DFT results

1. BaZnF4 in Cmc21: PBEsol bulk elastic modulus 61 GPa
2. CdCl2-type MnCl₂: PBEsol formation energy per atom -1.04 eV per atom [experimental value: formation enthalpy -482 kJ/mol (298 K)]
3. orthorhombic Ag2SO4 in Fddd: revPBE computed bandgap energy 1.61 eV [experimental value: optical gap 3.86 eV (at room temperature, by diffuse reflectance, on a polycrystalline sample)]
4. delafossite CoPdO₂: r2SCAN+D4 bulk elastic modulus 234 GPa [experimental value: bulk modulus 224 GPa (3-layer polytype, powder, high-pressure XRD to 10 GPa)]
5. Zr₅Ge₃ in P6₃/mcm, no. 193: LAK atomic volume 20.6 Å³ per atom
6. GdPt in Pnma, no. 62: PBE net magnetization 3.57 μB per atom [experimental value: net moment 3.35 μB/atom (at 4.2 K, from the spontaneous magnetisation)]
7. double perovskite Ba₂MgWO₆: PBE atomic volume 13.7 Å³ per atom [experimental value: volume 13.35 Å³/atom (diffraction)]
8. Cs₂SnI₆ double perovskite: revPBE highest zone-center phonon frequency with LO-TO splitting 158 cm-1
9. omeiite (OsAs₂): HSE06 computed minimum direct band gap 1.62 eV
10. YNiSi3 in Cmmm: BEEF-vdW atomic volume 16.4 Å³ per atom [experimental value: YNiSi3 (Amm2): volume 16.59 Å³/atom (diffraction)]
11. Pb₂V₂O₅(SeO₃)₂ in P1̄, no. 2: PBEsol formation energy per atom -1.61 eV per atom
12. BiO(IO₃) in Pca2₁, no. 29: LDA computed minimum direct band gap 2.44 eV